Simulation summary

[DFT-PBE] cuprite-type silver oxide (remark: without LO-TO splitting): top zone-centre optical mode = 514 1/cm [experiment: highest zone-centre phonon = 540 cm⁻¹ (powder, 300 K, far-infrared absorption)]